Simulation summary

Task: estimate the r2SCAN-L result for Ta$_3$Pd [Pm$\bar{3}$n].
Answer: volume 17.4 Å³ per atom

Task: estimate the PET-MAD-S 1.6 (machine-learned potential) result for Mg$_2$Cd$_3$S$_5$ [R$\bar{3}$m].
Answer: volume 19.2 Å³ per atom

Q: What does DFT-PBEsol give for LiCuAl$_2$O$_4$ [R$\bar{3}$m] (2/2 superlattice)?
A: The volume is 9.9 Å³ per atom.

Task: estimate the GFN1-xTB (tight binding) result for Ga$_3$AlNAs$_3$ [Amm2].
Answer: volume 20.5 Å³ per atom

Task: estimate the DFT-HSE06 result for HfNi4 [I4/m].
Answer: volume 12.3 Å³ per atom

Task: estimate the DFT-r2SCAN result for BaSrTiNbO6 [F-43m].
Answer: volume 12.9 Å³ per atom

Task: estimate the MS-PBEl result for ZrZnSn2 [P4/mmm] (at 1.5 GPa).
Answer: volume 20.5 Å³ per atom

Q: What does DFT-r2SCAN give for MgZrCu [P4/nmm]?
A: The volume is 18.6 Å³ per atom.

Q: What does rSCAN give for TiAg2 [P6/mmm]?
A: The volume is 16.9 Å³ per atom.

Task: estimate the r2SCAN+D3(BJ) result for Ba$_2$MgV$_2$O$_8$ [R$\bar{3}$m].
Answer: volume 14.4 Å³ per atom

Task: estimate the r2SCAN+SOC result for TiAuZnGa [Pmmm].
Answer: volume 15.6 Å³ per atom

Task: estimate the OFR2 result for full-Heusler LuPd$_2$Sn.
Answer: volume 18.2 Å³ per atom
In experiments on LuPd2Sn (Fm-3m), the volume is 18.34 Å³/atom (diffraction).

Q: What does GFN1-xTB (tight binding) give for RuO2 [P42/mnm]?
A: The volume is 10.6 Å³ per atom.
Experimentally, it has a volume of 10.46 Å³/atom (diffraction).

Q: What does rev-vdW-DF2 give for SbNO [Cc] (under biaxial strain of +1% in the (001) plane)?
A: The volume is 19.8 Å³ per atom.

Task: estimate the DFT (LDA) result for low cristobalite (SiO$_2$).
Answer: volume 13.9 Å³ per atom
In experiments on it, the volume is 14.11 Å³/atom (10 K, diffraction).

Q: What does GFN1-xTB (tight binding) give for B$_5$N$_4$As [I$\bar{4}$]?
A: The volume is 7.2 Å³ per atom.

Q: What does PET-OMat-S (machine-learned potential) give for La$_2$Cu [I4/mcm]?
A: The volume is 28.4 Å³ per atom.

Q: What does DFT-r2SCAN give for AgHg2InSe4 [I-42m]?
A: The volume is 28.8 Å³ per atom.

Q: What does HISS give for WMo$_2$ [P$\bar{1}$] (under biaxial strain of +3% in the (010) plane)?
A: The volume is 16.0 Å³ per atom.

Q: What does DFT-r2SCAN give for Al2CO [I-42d]?
A: The volume is 11.1 Å³ per atom.

Task: estimate the DFT-HSE06 result for Ti3Sn [Pm-3m] (-0.8% biaxial strain in the (001) plane).
Answer: volume 17.7 Å³ per atom

Q: What does DFT-PBEsol give for SrSnO$_3$ [Cmcm] (uniaxial [100] strain of +1.6%)?
A: The volume is 13.3 Å³ per atom.
Measurements on unstrained SrSnO3 (Pnma) find a volume of 13.13 Å³/atom (diffraction).

Q: What does DFT (LDA) give for SbSeCl [C2/m]?
A: The volume is 25.6 Å³ per atom.

Task: estimate the DFT-r2SCAN result for Hf4AuGeC2 [P-6m2].
Answer: volume 16.1 Å³ per atom

Task: estimate the DFT-r2SCAN result for Tl$_3$In$_2$Cl$_2$Br$_3$ [Cm] (under biaxial strain of -1.2% in the (001) plane).
Answer: volume 35.0 Å³ per atom

Task: estimate the rSCAN result for ZrPbO$_4$ [I$\bar{4}$m2].
Answer: volume 15.2 Å³ per atom

Task: estimate the MACE-MPA-0 (machine-learned potential) result for TaAu$_3$ [Pmmn].
Answer: volume 17.4 Å³ per atom

Q: What does PBEsol+D3(BJ)-ATM give for ScInS$_2$ [P6$_3$/mmc] (under biaxial strain of -1.5% in the (0001) plane)?
A: The volume is 20.1 Å³ per atom.

Q: What does DFT-HSE06 give for TaMo$_4$ [I4/m] (under biaxial strain of +1.2% in the (001) plane)?
A: The volume is 16.1 Å³ per atom.

Task: estimate the r2SCAN+D3(BJ)-ATM result for NaB$_2$NbO$_6$ [R$\bar{3}$].
Answer: volume 10.8 Å³ per atom

Q: What does r2SCAN+D3(BJ) give for C$_2$INO [P$\bar{1}$] (2 GPa)?
A: The volume is 17.9 Å³ per atom.

Task: estimate the PET-OMAD-S (machine-learned potential) result for V$_3$Mo [C2/m].
Answer: volume 13.5 Å³ per atom